Computed values

PET-OMat-S (machine-learned potential) gives trigonal ordered In0.5Ga0.25Al0.25N (No. 156) an arithmetic mean of the Voigt and Reuss shear moduli of 72.90 GPa, an E_VRH of 186.8 GPa, a C11 of 240.5 GPa, a C12 of 91.72 GPa, a C13 of 82.53 GPa and a C33 of 288.4 GPa.

SevenNet-l3i5 (machine-learned potential) gives cubic NbRu2Ag (No. 225) an arithmetic mean of the Voigt and Reuss shear moduli of 36.04 GPa, an E_VRH of 102.4 GPa, a C11 of 250.6 GPa, a C12 of 197.9 GPa, a C44 of 44.49 GPa and a Poisson's ratio from the Hill-averaged bulk and shear moduli of 0.421.

GGA-PBEsol gives hexagonal MoN2 (No. 194) an arithmetic mean of the Voigt and Reuss shear moduli of 219.5 GPa, an E_VRH of 545.8 GPa, a C11 of 549.2 GPa, a C12 of 189.2 GPa and a C13 of 207.6 GPa.

GGA-PBEsol predicts that orthorhombic ordered Si0.5Ge0.5 (No. 51) has an arithmetic mean of the Voigt and Reuss shear moduli of 56.39 GPa, an E_VRH of 137.5 GPa, a Poisson's ratio from the Hill-averaged bulk and shear moduli of 0.219, an empirically predicted hardness H_V of 8.515 GPa and a polycrystalline longitudinal sound velocity of 6.316 km s⁻¹.

GGA-PBE predicts that monoclinic BiCu2InO4 (No. 10) has an arithmetic mean of the Voigt and Reuss shear moduli of 27.68 GPa, an E_VRH of 76.38 GPa, a Poisson's ratio from the Hill-averaged bulk and shear moduli of 0.380, a polycrystalline longitudinal sound velocity of 4.616 km s⁻¹ and a polycrystalline transverse sound velocity of 2.032 km s⁻¹.

PET-OMAD-S+D3(BJ) (machine-learned potential) gives hexagonal ordered W0.5Mo0.5SSe (No. 187) an arithmetic mean of the Voigt and Reuss shear moduli of 50.55 GPa, an E_VRH of 124.8 GPa, a C11 of 225.9 GPa, a C12 of 62.69 GPa, a C13 of 23.37 GPa and a C33 of 102.2 GPa.

MACE-MPA-0 (machine-learned potential) predicts that antifluorite Rh2P has an arithmetic mean of the Voigt and Reuss shear moduli of 101.2 GPa, an E_VRH of 265.3 GPa, a C11 of 469.7 GPa, a C12 of 116.2 GPa, a C44 of 68.37 GPa and a Poisson's ratio from the Hill-averaged bulk and shear moduli of 0.311.

PET-MAD-S 1.6 (machine-learned potential) predicts that antiperovskite Sc3InC (No. 221) has an arithmetic mean of the Voigt and Reuss shear moduli of 81.64 GPa, an E_VRH of 191.5 GPa, a C11 of 212.1 GPa, a C12 of 40.23 GPa, a C44 of 78.89 GPa and a Poisson's ratio from the Hill-averaged bulk and shear moduli of 0.173.

GFN1-xTB (tight binding) gives Ga3AlN4 (P3m1) an arithmetic mean of the Voigt and Reuss shear moduli of 51.68 GPa, an E_VRH of 131.8 GPa, a C11 of 174.1 GPa, a C12 of 65.46 GPa, a C13 of 51.07 GPa and a C33 of 197.2 GPa.

PET-MAD-S 1.6 (machine-learned potential) gives δ-NbN an arithmetic mean of the Voigt and Reuss shear moduli of 74.43 GPa, an E_VRH of 203.2 GPa, a C11 of 560.6 GPa, a C12 of 96.44 GPa, a C44 of 26.06 GPa and a Poisson's ratio from the Hill-averaged bulk and shear moduli of 0.365. In experiments on it, the shear modulus is 165 GPa (Voigt average of elastic constants measured by neutron scattering), the Young's modulus is 400 GPa (sound velocity), the C11 is 608 GPa (295 K, neutron scattering), the C12 is 134 GPa (295 K, neutron scattering), the C44 is 117 GPa (295 K, neutron scattering) and the Poisson's ratio is 0.26 (sound velocity).

PET-OMat-S (machine-learned potential) gives Pt3Au (Pm-3m) an arithmetic mean of the Voigt and Reuss shear moduli of 38.49 GPa, an E_VRH of 108.6 GPa, a C11 of 231.9 GPa, a C12 of 190.7 GPa, a C44 of 58.38 GPa and a Poisson's ratio from the Hill-averaged bulk and shear moduli of 0.411.

PET-OMat-S (machine-learned potential) predicts that rhombohedral ordered AlP0.6As0.4 (No. 160) has an arithmetic mean of the Voigt and Reuss shear moduli of 43.54 GPa, an E_VRH of 109.5 GPa, a Poisson's ratio from the Hill-averaged bulk and shear moduli of 0.258, an empirically predicted hardness H_V of 6.575 GPa, a polycrystalline longitudinal sound velocity of 6.827 km s⁻¹ and a polycrystalline transverse sound velocity of 3.899 km s⁻¹.

PET-MAD-S 1.6 (machine-learned potential) predicts that cubic ScTiIr4 (No. 216) has an arithmetic mean of the Voigt and Reuss shear moduli of 93.46 GPa, an E_VRH of 248.5 GPa, a C11 of 342.1 GPa, a C12 of 192.5 GPa, a C44 of 108.5 GPa and a Poisson's ratio from the Hill-averaged bulk and shear moduli of 0.329.

SevenNet-0+D3(BJ) (machine-learned potential) predicts that monoclinic ordered AlAs0.75Sb0.25 (No. 8) has an arithmetic mean of the Voigt and Reuss shear moduli of 27.16 GPa, an E_VRH of 71.83 GPa, a Poisson's ratio from the Hill-averaged bulk and shear moduli of 0.323, an empirically predicted hardness H_V of 4.101 GPa, a polycrystalline longitudinal sound velocity of 5.145 km s⁻¹ and a polycrystalline transverse sound velocity of 2.634 km s⁻¹.

PET-OMat-S (machine-learned potential) gives hexagonal TiMoN2 (No. 194) an arithmetic mean of the Voigt and Reuss shear moduli of 204.2 GPa, an E_VRH of 500.6 GPa, a C11 of 519.8 GPa, a C12 of 154.6 GPa, a C13 of 177.3 GPa and a C33 of 716.5 GPa.

MACE-MPA-0 (machine-learned potential) gives rhombohedral FeInO3 (No. 155) (remark: not the ground state) an arithmetic mean of the Voigt and Reuss shear moduli of 66.50 GPa, an E_VRH of 176.2 GPa, a C11 of 270.9 GPa, a C12 of 144.5 GPa, a C13 of 108.1 GPa and a C33 of 251.5 GPa.

EAM (force field) gives trigonal Fe3CoNi2 (No. 156) an arithmetic mean of the Voigt and Reuss shear moduli of 42.96 GPa, an E_VRH of 116.7 GPa, a C11 of 209.5 GPa, a C12 of 150.8 GPa, a C13 of 65.91 GPa and a C33 of 256.9 GPa.

SevenNet-0 (machine-learned potential) gives trigonal ordered CdSe0.5Te0.5 (No. 156) an arithmetic mean of the Voigt and Reuss shear moduli of 9.21 GPa, an E_VRH of 25.47 GPa and a structural energy difference relative to the R3m form of 0.11 meV/atom.

GFN1-xTB (tight binding) predicts that alpha-Ge has an arithmetic mean of the Voigt and Reuss shear moduli of 32.58 GPa, an E_VRH of 84.51 GPa, a C11 of 103.7 GPa, a C12 of 52.20 GPa, a C44 of 38.12 GPa and a Poisson's ratio from the Hill-averaged bulk and shear moduli of 0.297. In the lab, it shows a shear modulus of 52 GPa (300 K), a Young's modulus of 131.9 GPa (298 K), a C11 of 128.5 GPa (single crystal, 298 K, adiabatic), a C12 of 48.3 GPa (single crystal, 298 K), a C44 of 67.7 GPa (diamond structure, 298 K) and a Poisson's ratio of 0.278 (diamond cubic, 125 to 375 K).

SevenNet-l3i5 (machine-learned potential) predicts that orthorhombic AuCuSn8 (No. 21) has an arithmetic mean of the Voigt and Reuss shear moduli of 8.17 GPa and an E_VRH of 23.19 GPa.

GFN1-xTB (tight binding) gives B3N2P (Imm2) an arithmetic mean of the Voigt and Reuss shear moduli of 230.3 GPa, an E_VRH of 538.7 GPa, a Poisson's ratio from the Hill-averaged bulk and shear moduli of 0.170, an empirically predicted hardness H_V of 34.77 GPa and a polycrystalline longitudinal sound velocity of 13.35 km s⁻¹.

GGA-PBEsol gives CdZnTe2 (P3m1) an arithmetic mean of the Voigt and Reuss shear moduli of 17.50 GPa, an E_VRH of 46.43 GPa, a C11 of 67.42 GPa, a C12 of 33.87 GPa and a C13 of 28.30 GPa.

DFT-LDA gives RbF (Fm-3m) an arithmetic mean of the Voigt and Reuss shear moduli of 16.57 GPa, an E_VRH of 43.47 GPa, a C11 of 82.86 GPa, a C12 of 16.26 GPa, a C44 of 9.97 GPa and a Poisson's ratio from the Hill-averaged bulk and shear moduli of 0.312. As measured, RbF (Fm-3m) has a shear modulus of 12.74 GPa (rock salt, single crystal, 300 K, Hill average from single-crystal constants, ultrasonic pulse), a Young's modulus of 33.35 GPa (NaCl structure, polycrystal, 298 K, Voigt-Reuss-Hill average of single-crystal constants, from single-crystal elastic constants), a C11 of 57 GPa (rock salt, single crystal), a C12 of 14.49 GPa (NaCl type, single crystal, 300 K, adiabatic), a C44 of 9.1 GPa (rock salt, single crystal) and a Poisson's ratio of 0.299 (rock salt, 295 K, Hill average of single-crystal constants, ultrasonic pulse).

PBEsol+D3(BJ) predicts that trigonal ordered In0.5Al0.5P (No. 156) has an arithmetic mean of the Voigt and Reuss shear moduli of 36.61 GPa, an E_VRH of 95.04 GPa, a C11 of 130.6 GPa, a C12 of 57.04 GPa and a C13 of 43.07 GPa.